First-principles data

| compound | symmetry | system | method | remark | result | observed |
|---|---|---|---|---|---|---|
| Tc2Fe3Al3 | Immm | - | r2SCAN meta-GGA | - | density ρ 6.99 g/cm3; energy relative to competing phases 169 meV/atom; crystal binding energy relative to isolated atoms 4.83 eV atom⁻¹; total DOS at the Fermi energy 0.51 per eV per atom | - |
| Ti2In2O7 | C2/m | (110) slab | r2SCAN meta-GGA | - | surface formation energy 1.09 J/m^2 | - |
| Sr2NCl | R-3m | - | optB86b-vdW | - | density ρ 4.12 g/cm3; energy relative to competing phases -101 meV/atom | - |
| IrFeBr6 | P-31c | - | Boltzmann equation in r2SCAN+rVV10 | - | mean phonon Γ/ω (r2SCAN, 300 K) 1.6 % | - |
| Al3CaLiN4 | I41/a | (001) slab | r2SCAN meta-GGA | - | surface formation energy 2.01 J/m^2 | - |
| spinel Ti2LiO4 | Fd-3m | - | r2SCAN meta-GGA | the magnetic order is undecided | total magnetic moment per atom 0.08 μ_B/atom | - |
| Fe2Ti2O7 | P-1 | - | r2SCAN+U | - | max. atomic moment 3.98 μ_B; saturation magnetisation μ_0M_s 0.00 T; min(E_non-FM) − EFM -17 meV per magnetic atom | - |
| Zn4Zr3Mg | I4/mmm | - | r2SCAN meta-GGA | - | density ρ 6.50 g/cm3; energy relative to competing phases 13 meV/atom; total DOS at the Fermi energy 0.34 per eV per atom | - |
| Cu2La3 | I4/mmm | - | r2SCAN meta-GGA | - | total magnetic moment per atom 0.13 μ_B/atom | - |
| SnIn2ZnP4 | I-42m | - | evGW0 | - | theoretical energy gap 1.60 eV | - |
| chalcopyrite ZnSnP2 | I-42d | - | HSE06 hybrid DFT | - | average volume per atom 22.8 Å³/atom | - |
| GaInZnSe4 | I-4 | - | r2SCAN+rVV10 | - | largest eigenvalue of κ_lat (r2SCAN, phonon BTE, T = 300 K) 6.33 W m-1 K-1 | - |
| ordered ZnTe0.5S0.5 | R3m | - | HSE06+D3 | - | theoretical smallest direct gap 1.31 eV; theoretical E_gap with SO coupling 1.01 eV; density ρ 5.18 g/cm3; energy relative to competing phases 79 meV/atom | ZnTe0.5S0.5 (alloy): band gap 2.36 eV |
| Bi2Sb2Te3Se3 | R3m | - | r2SCAN+rVV10 | - | MFP below which phonons contribute 50% of κ_lat at room temperature (r²SCAN, BTE) 26.2 nm; average LTC at room temperature excluding isotope scattering, from r2SCAN Boltzmann transport calculations 1.45 W m-1 K-1; four-phonon scattering fraction for heat-carrying modes at room temperature from the Boltzmann transport equation with r2SCAN 7.0 % | - |
| InCa2N | Cmcm | - | r2SCAN+rVV10, from the optical spectrum | - | Drude plasma frequency 2.84 eV | - |
| AlInCu2O4 | P-3m1 | - | r2SCAN meta-GGA | - | formation energy -1.71 eV atom⁻¹ | - |
| YLaNa2F8 | I-4 | - | HSE06 hybrid DFT | - | average volume per atom 14.6 Å³/atom | - |
| Zn4TeS3 | R3m | - | HSE06 hybrid DFT | - | lattice thermal conductivity along the most conductive direction at room temperature from the Boltzmann transport equation with HSE06 11.76 W m-1 K-1 | - |
| GaNaTe2 | I4/mcm | - | r2SCAN+rVV10 with the gap of HSE06, with independent particles | - | largest principal refractive index in the long-wavelength limit 3.11; Wemple–DiDomenico oscillator energy 4.1 eV | - |
| YAgCs2Br6 | Fm-3m | (111) slab | r2SCAN meta-GGA | - | ionization potential (IP) 6.26 eV | - |
| Ga4CaSrO8 | Imm2 | (110) slab | r2SCAN meta-GGA | - | surface formation energy 1.43 J/m^2 | - |
| grossular garnet Al2Ca3Si3O12 | - | - | r2SCAN+rVV10 | - | modulus of elasticity in shear 110 GPa; Young's modulus 274 GPa | shear modulus 108.9 GPa (grossular, garnet, single crystal, 298 K, 99 mol% grossular) |
| CuScSi | Pnma | spin-orbit: if heavy | anisotropic Eliashberg theory in r2SCAN | - | Tc (anisotropic Eliashberg, r2SCAN, any SOC correction included) 0.0 K | - |
| ZnAg2SiS4 | I-42m | temperature: 300 | Boltzmann equation in PET-MAD, on a structure that the potential relaxed and DFT didn't | - | orientationally averaged κph at room temperature from the BTE with MLIP force constants 0.981 W m-1 K-1; phonon thermal conductivity in the direction of highest conductivity at room temperature from Boltzmann transport calculations with an ML potential 1.09 W m-1 K-1; lowest principal lattice thermal conductivity (LTC) at room temperature from a phonon BTE calculation with a machine learning potential (MLP) 0.77 W m-1 K-1; κL,max/κL,min at room temperature (MLIP, BTE) 1.42; average isotopically pure lattice thermal conductivity at room temperature (BTE, machine-learning potential) 0.99 W m-1 K-1; average fractional linewidth Γ/ω at room temperature from the phonon BTE with an ML potential 5.38 % | - |
| Co2Ge | Pnma | (210) surface | r2SCAN meta-GGA | - | surface formation energy 1.41 J/m^2 | - |
| CrNa2RbO4 | I-42m | - | r2SCAN+U | - | theoretical energy gap 0.65 eV | - |
| Sn2MgO3 | Pnma | - | r2SCAN meta-GGA | - | r2SCAN phonon thermal conductivity in the a direction at room temperature from Boltzmann transport theory 2.75 W m-1 K-1; lattice thermal cond. κ_latt ∥ b (T = 300 K, r2SCAN, Boltzmann eq.) 6.33 W m-1 K-1; c-axis lattice thermal conductivity at room temperature from the Boltzmann transport equation with r2SCAN 2.94 W m-1 K-1; MFP below which phonons contribute 50% of κ_lat at room temperature (r²SCAN, BTE) 25.5 nm; average LTC at room temperature excluding isotope scattering, from r2SCAN Boltzmann transport calculations 4.07 W m-1 K-1; four-phonon scattering fraction for heat-carrying modes at room temperature from the Boltzmann transport equation with r2SCAN 10.0 % | - |
| Bi3SbTe6 | R3m | - | r2SCAN with independent particles and HSE06's gap, at long wavelengths | - | IPA birefringence Δn(0) in the static limit 0.444; static refractive index in the independent-particle approximation 4.73 | - |
| TaYGe | P4/nmm | - | r2SCAN+rVV10 | - | incompressibility 115 GPa | - |
| monoclinic Dy2O3 | C2/m | - | r2SCAN meta-GGA | - | modulus of elasticity in shear 71 GPa; Young's modulus 186 GPa | Dy2O3 (Ia-3): shear modulus 65 GPa (ceramic, 298 K, extrapolated to zero porosity), Young's modulus 169.1 GPa (polycrystal, sonic resonance) |
| Zr4AlSnC2 | P-6m2 | - | r2SCAN meta-GGA | - | total magnetic moment per atom 0.00 μ_B/atom | - |
| As4Te3 | R-3m | - | r2SCAN+rVV10, with independent particles | - | imaginary part of the film's refractive index at 193 nm 1.57; refractive index n of the film at 193 nm 1.03 | - |